Simulation summary

* Pd2Se3, neutral antisite palladium on the selenium sublattice (Pd(Se)) (3-fold site) in a sheet, 20-atom supercell: r²SCAN CBM depth below vacuum 4.67 eV
* V3S2 (I4/mmm): PET-OMAD-S (machine-learned potential) (remark: doubtful: it includes the strain energy of another functional's geometry) formation enthalpy -0.85 eV atom⁻¹
* ordered InSe0.875S0.125 (P3m1, no. 156), neutral vacancy on the selenium sublattice (V(Se)) (site 2 of 7), 48-atom cell, μi = μi(pure element): GAM (remark: doubtful: it includes the strain energy of another functional's geometry) ΔEf 1.53 eV
* RhPdIn2 (P4/mmm, no. 123), neutral antisite palladium on the rhodium sublattice (Pd(Rh)), 32-atom cell, μi = μi(pure element): PET-OMat-S (machine-learned potential) ΔEf -0.09 eV
* palmierite-type strontium orthovanadate, tellurium replacing vanadium (Te(V)), 1 of 4 replaced: PBEsol theoretical largest spacing between adjacent energy levels near the Fermi level 1.879 eV, theoretical gap between the highest occupied and lowest unoccupied levels 0.000 eV [lab value: undoped Sr3V2O8 (R-3m): band gap 3.75 eV (powder, UV-vis diffuse reflectance)]
* Sr3AlO4F (I4/mcm), La substituting for Sr (10-fold site), 1 in 12: r²SCAN (remark: doubtful: the moment doesn't fit the electron count, so bands are partly filled on this k-mesh) M_tot per cell 0.889 μB, maximum local spin moment 0.363 μB
* Pb5SnS5Te (P3m1, no. 156), silver replacing tin (Ag(Sn)), 1 of 4 replaced: rVV10 electronic density of states near the Fermi level (within about 0.4 eV) 0.181 states/eV per atom
* Ca3PbCu4As4F4 (I4mm, no. 107): r2SCAN+SOC theoretical band gap 0.00 eV
* SrRh2P2 (P3221), Ir substituting for Rh (site 2 of 2), 1 in 12: HSE06 theoretical largest spacing between adjacent energy levels near the Fermi level 0.467 eV, theoretical gap between the highest occupied and lowest unoccupied levels 0.467 eV
* α-P3N5 (C2/c), Sn substituting for P (site 1 of 2), 1 in 12: HLE17 M_tot per cell 0.998 μB, maximum local spin moment 0.262 μB
* Au6Ag2Zn3 (C2/m, no. 12), (100) facet, 4.6 Å thick layer: r2SCAN+SOC electronic density of states near the Fermi level (within about 0.2 eV) 0.269 states/eV per atom
* Nb2MoN3 (P-6m2), neutral Mo-on-Nb antisite (site 2 of 3), 48-atom cell: TM electronic density of states near the Fermi level (within about 0.4 eV) 0.460 states/eV per atom
* Mn4Pd8MgInBi2 (C2/m, no. 12): r²SCAN formation enthalpy -0.45 eV atom⁻¹
* InSeF (C2/m, no. 12), 2D sheet, 1-layer-thick film: r2SCAN+rVV10 ionization potential (IP) 6.44 eV
* NaHgF3 (R3c, no. 161), neutral antisite sodium on the mercury sublattice (Na(Hg)), 40-atom supercell: PBEsol theoretical largest spacing between adjacent energy levels near the Fermi level 1.851 eV, theoretical gap between the highest occupied and lowest unoccupied levels 0.000 eV
* K2CuCoH6, (11-20) film, about 11 Å thick (on the ordered crystal's own axes): HSE06 theoretical minimum direct band gap 2.324 eV